DFT results

* Sn3GeO8 [C2/m]: DFT-PBE mean atomic volume 12 Å³ per atom
* TiZrCa2O6 [Pmm2, no. 25]: DFT-PBEsol mean atomic volume 13 Å³ per atom
* Hg2SSe [P3m1]: LAK mean atomic volume 30 Å³ per atom
* CdBa2HgO4 [P4/mmm, no. 123]: DFT-PBEsol mean atomic volume 20 Å³ per atom
* GeSiC2 [P3m1, no. 156], ordered P3m1 structure with 38% unlike-atom pairs: DFT-PBEsol mean atomic volume 11 Å³ per atom
* Al4P3Sb [Amm2, no. 38]: GFN1-xTB (tight binding) mean atomic volume 22 Å³ per atom
* α-sodium manganese dioxide: PET-OMat-S (machine-learned potential) mean atomic volume 11 Å³ per atom [experimental value: volume 10.70 Å³/atom (diffraction)]
* AlGa3O6 [Cm, no. 8], -1.5% (001) biaxial strain: PET-OMat-S (machine-learned potential) mean atomic volume 10 Å³ per atom